Calculated properties

formula	space group	case	observed	theory	result
cubic Laves phase NaAu$_{2}$	-	biaxial ε$_{∥}$ = -1%, (001) plane	-	PBEsol	lowest optical-branch frequency at the BZ center (negative for an imaginary mode) 49.70 cm-1
Sr$_{2}$CuTl$_{2}$O$_{6}$	Cmce, No. 64	-	-	MACE-MPA-0 (machine-learned potential)	lowest optical-branch frequency at the BZ center (negative for an imaginary mode) -55.02 cm-1
delta′-NbN	-	+0.8% strain applied along the [0001] axis	-	PBE	lowest optical-branch frequency at the BZ center (negative for an imaginary mode) 165.5 cm-1
ordered Hg$_{0.5}$Zn$_{0.5}$Se$_{0.5}$Te$_{0.5}$	P3m1, No. 156	-	-	SevenNet-l3i5 (machine-learned potential)	lowest optical-branch frequency at the BZ center (negative for an imaginary mode) 30.95 cm-1
β-Si$_{3}$N$_{4}$	-	initially P63/m	electronic permittivity 4, refractive index 2.05 (β, at 589 nm, least principal value, depends strongly on additives or impurities)	PBEsol	lowest optical-branch frequency at the BZ center (negative for an imaginary mode) 174.3 cm-1; one-third of the trace of the high-frequency dielectric tensor 4.307; mean long-wavelength refractive index 2.075; signed birefringence (n$_{ε}$ − n$_{ω}$) 0.019
hexagonal Na$_{3}$Bi	P6$_{3}$/mmc, No. 194	-	-	PBEsol	lowest optical-branch frequency at the BZ center (negative for an imaginary mode) 34.21 cm-1
4H-Ge	P63/mmc	-	-	r²SCAN	lowest optical-branch frequency at the BZ center (negative for an imaginary mode) 50.97 cm-1
ordered Mg$_{0.5}$Zn$_{0.5}$O	R3m, No. 160	(0001)-plane biaxial strain: +2.4%, cell clamped out of plane	-	PBEsol	lowest optical-branch frequency at the BZ center (negative for an imaginary mode) 123.3 cm-1; one-third of the trace of the high-frequency dielectric tensor 4.010; mean long-wavelength refractive index 2.002; signed birefringence (n$_{ε}$ − n$_{ω}$) -0.055